{"formula": "AlCo₂Ta", "sg": "P4/mmm", "xc": "LAK", "remark": "doubtful: it includes the strain energy of another functional's geometry", "energy of formation [eV per atom]": -0.1}
{"formula": "Ge₂Hf₃O₁₆Si₂Sn", "sg": "C2", "xc": "SevenNet-l3i5 (machine-learned potential)", "volume [Å³ per atom]": 10}
{"formula": "ordered In₀.₅Al₀.₂₅Ga₀.₂₅As₀.₇₅Sb₀.₂₅", "sg": "Pm", "case": "substitutional mercury on the aluminum site (Hg_Al), 1 of 4 replaced", "xc": "PBEsol", "lattice constant a [Å]": 6.977, "lattice constant b [Å]": 4.165, "lattice constant c [Å]": 7.416, "mean distance from the doped site to its 4 nearest neighbours [Å]": 2.632, "change in volume per atom [%]": 0.713}
{"formula": "CSi₇", "sg": "P-43m", "case": "neutral silicon-on-carbon antisite defect (Si_C), 32-atom simulation cell", "xc": "SCAN", "density of states within about 0.4 eV of the Fermi level [states/eV per atom]": 0.029}
{"formula": "β-O₇Si₂Y₂", "case": "neutral oxygen vacancy (V_O) (site 1 of 3), 33-atom simulation cell, with respect to the elemental phases", "xc": "SCAN", "remark": "doubtful: it includes the strain energy of another functional's geometry", "defect formation energy [eV]": 6.6}
{"formula": "CrFeO₄", "case": "sheet", "xc": "PBEsol", "theoretical band gap [eV]": 0.0}
{"formula": "Mn2PdNi", "case": "(110) film, about 8 Å thick (on the ordered crystal's own axes), with Cr for the outermost Mn", "xc": "r2SCAN", "net moment [μB per atom]": 2.2}
{"formula": "Pb₂SeSnTe₂", "sg": "P-3m1", "xc": "optB88-vdW", "remark": "doubtful: it includes the strain energy of another functional's geometry", "energy of formation [eV per atom]": -0.4}
{"formula": "Si3CGe2", "sg": "Cm", "case": "As substituting for Ge (site 4 of 4), 25% As", "xc": "rev-vdW-DF2", "density of states within about 0.4 eV of the Fermi level [states/eV per atom]": 0.187}
{"formula": "ordered Sc₀.₅In₀.₂₅Ga₀.₂₅N", "sg": "Cmmm", "xc": "PBE", "lattice constant a [Å]": 6.373, "lattice constant b [Å]": 9.173, "lattice constant c [Å]": 3.165}
{"formula": "δ-WN", "sg": "P-6m2", "case": "(11-20) surface, 8.5 Å film", "observed": "WN (phase not stated): work function = 5 eV (capacitor top electrode material)", "xc": "PW91", "work function [eV]": 4.2}
{"formula": "CuO₂Sn", "sg": "P4mm", "case": "sheet, 2 monolayers", "xc": "PBE+D3(BJ)", "remark": "doubtful", "density of states within about 0.2 eV of the Fermi level [states/eV per atom]": 0.327}
{"formula": "PtSSe", "sg": "P2₁/c", "xc": "HSEsol", "theoretical band gap [eV]": 1.7}
{"formula": "Se₄SnTi", "sg": "Imma", "xc": "SevenNet-0 (machine-learned potential)", "volume [Å³ per atom]": 26}
{"formula": "ordered InP₀.₂₅As₀.₂₅Sb₀.₅", "sg": "P3m1", "case": "neutral antimony-on-phosphorus antisite defect (Sb_P), biaxial ε∥ = -0.75%, (0001) plane in the ordered lattice's basis, cell size 32 atoms, μi at pure-element values", "xc": "r2SCAN+rVV10", "remark": "doubtful: it includes the strain energy of another functional's geometry", "defect formation energy [eV]": 0.3}
{"formula": "ordered Ga₀.₅Al₀.₅Sb(11-20) surface", "sg": "R3m", "case": "10.9 Å thick", "xc": "PET-OMAD-S+D3(BJ) (machine-learned potential)", "surface energy [J/m²]": 0.8}
{"formula": "HfSi₂", "sg": "Fddd", "xc": "PBE", "lattice constant a [Å]": 5.056, "lattice constant b [Å]": 8.619, "lattice constant c [Å]": 8.917}
{"formula": "ordered Hg₀.₃₇₅Zn₀.₆₂₅S", "sg": "Pm", "xc": "PET-OMat-S (machine-learned potential)", "volume [Å³ per atom]": 23}
{"formula": "Si6C5Ge", "sg": "Cm", "case": "S substituting for C (site 3 of 5), 1 in 15", "xc": "LDA", "density of states within about 0.4 eV of the Fermi level [states/eV per atom]": 0.144}
{"formula": "ordered Sn₁.₅GeSi₀.₅N₄", "sg": "Pm", "xc": "PW91", "remark": "doubtful: it includes the strain energy of another functional's geometry", "energy of formation [eV per atom]": 0.0}
{"formula": "MoS₆W₂", "sg": "Cm", "xc": "PBE", "remark": "doubtful: it includes the strain energy of another functional's geometry", "energy of formation [eV per atom]": -0.8}
{"formula": "CuPt-type Ga₀.₅In₀.₅As", "observed": "Ga0.5In0.5As (alloy): band gap = 0.8 eV (polycrystal, 100 K, direct, n = 5e16 to 2.5e18 cm-3, photoconductivity)", "xc": "HSE06", "theoretical band gap [eV]": 0.5}
{"formula": "ordered In₀.₅Ga₀.₅N(010) surface", "sg": "Cm", "case": "10.1 Å thick", "observed": "In0.5Ga0.5N (alloy, wurtzite, P63mc): band gap = 1.75 eV (film, 295 K, optical absorption)", "xc": "HSE06@PBE", "theoretical smallest direct gap [eV]": 1.833}
{"formula": "ordered NbWS₂.₅Se₁.₅", "sg": "P3m1", "xc": "GFN1-xTB (tight binding)", "density of states within about 0.4 eV of the Fermi level [states/eV per atom]": 0.548}
{"formula": "zircon-type HfO₄Si", "xc": "GLLB-SC", "theoretical smallest direct gap [eV]": 8.987}
{"formula": "Pb₄Se₄SnTe(11-20) surface", "sg": "R3m", "case": "4.3 Å thick", "observed": "bulk Pb4Se4SnTe (alloy, Fm-3m): band gap = 0.14 eV (300 K, handbook value)", "xc": "HSE06", "theoretical band gap [eV]": 1.9}
{"formula": "PdPtSe₂Te₂", "sg": "P3m1", "case": "neutral tellurium vacancy (V_Te) (site 4 of 4), 36-atom simulation cell", "xc": "vdW-DF2", "density of states within about 0.4 eV of the Fermi level [states/eV per atom]": 0.361}
{"formula": "hexagonal Cl₃La(0001) surface", "case": "6.6 Å thick", "xc": "PW91", "ionization potential [eV]": 6.9}
{"formula": "ZrSn2", "sg": "Fddd", "case": "(010) surface, 7.3 Å film", "xc": "PBE", "density of states within about 0.2 eV of the Fermi level [states/eV per atom]": 0.529}
{"formula": "3R-NbS₂", "case": "sheet, 3 monolayers", "xc": "r2SCAN+rVV10", "density of states within about 0.2 eV of the Fermi level [states/eV per atom]": 0.907}
{"formula": "Cr₂Te₃(11-20) surface", "sg": "R-3", "case": "6.8 Å thick", "xc": "PBEsol", "surface energy [J/m²]": 0.6}
{"formula": "α-cristobalite O₂Si", "sg": "P4₃2₁2", "case": "neutral silicon vacancy (V_Si), Si-rich case, periodic cell with 24 atoms", "xc": "rSCAN", "remark": "doubtful: it includes the strain energy of another functional's geometry", "defect formation energy [eV]": 16.7}